## Ba3ZrRu2O9 in P6_3/mmc, Cr_{Ru} center, 1 in 4
r²SCAN results
a-axis length: 5.800 angstrom
c: 14.27 angstrom
mean distance between the dopant and its 6 nearest neighbours: 1.976 angstrom
volume change per atom: -0.123 %

## Au3Ag2 in P4/m
r²SCAN results
a-axis length: 6.486 angstrom
c: 4.132 angstrom

## Sc3Rh2Pt in P4/mmm
r²SCAN results
remark: doubtful: the k-mesh, or the interpolation on it, may be too coarse
a-axis length: 3.229 angstrom
c: 9.754 angstrom

## CeRu2P2 in I4/mmm
r²SCAN results
a-axis length: 4.055 angstrom
c: 9.741 angstrom
experiment: a = 4.042, c = 10.134 Å

## Ca2HfPbO6 in P2_1/c
HSE06 results
a-axis length: 5.599 angstrom
lattice parameter b: 5.802 angstrom
c: 9.799 angstrom
theoretical density: 7.127 g cm⁻³
mean nearest-neighbor separation: 2.136 angstrom
lattice angle β of the conventional cell: 124.7 degrees

## LaPt6Ga4 in P-6m2
r²SCAN results
a-axis length: 7.315 angstrom
c: 3.975 angstrom

## LaZnIn in P31m, Ga_{Zn} center (next to 3 In and 6 La), 1 in 9
r²SCAN results
a-axis length: 7.592 angstrom
c: 4.542 angstrom
mean distance between the dopant and its 9 nearest neighbours: 3.126 angstrom
volume change per atom: 0.453 %

## tetragonal TaRu
r²SCAN results
a-axis length: 3.051 angstrom
c: 3.391 angstrom
theoretical density: 14.84 g cm⁻³
mean nearest-neighbor separation: 2.744 angstrom
average distance from Ta to its 14 nearest neighbors: 2.924 angstrom
experiment: a = 3.053, c = 3.389 Å (diffraction), density = 14.83 g/cm³ (L1_0)

## RbKAuP in Amm2, Si substituting for P (4-fold site), 1 in 8
HSE06 results
a-axis length: 6.532 angstrom
lattice parameter b: 10.14 angstrom
c: 7.467 angstrom
mean distance between the dopant and its 2 nearest neighbours: 2.408 angstrom
volume change per atom: 1.884 %

## galena (PbS) in Fm-3m, Ge_{S} center, 1 in 16
r2SCAN+rVV10 results
a-axis length: 5.935 angstrom
mean distance between the dopant and its 6 nearest neighbours: 2.960 angstrom
volume change per atom: -0.620 %

## BaSnS3 in Pm-3m
r²SCAN results
a-axis length: 5.044 angstrom
theoretical density: 4.558 g cm⁻³
mean nearest-neighbor separation: 2.731 angstrom
average distance from S to its 2 nearest neighbors: 2.522 angstrom
experiment: BaSnS3 (monoclinic): density = 4.14 g/cm³ (experimental)

## Ta2Si in I4/mcm, In_{Si} center, 12.5% In
r²SCAN results
a-axis length: 6.213 angstrom
c: 5.102 angstrom
mean distance between the dopant and its 10 nearest neighbours: 2.717 angstrom
volume change per atom: 2.515 %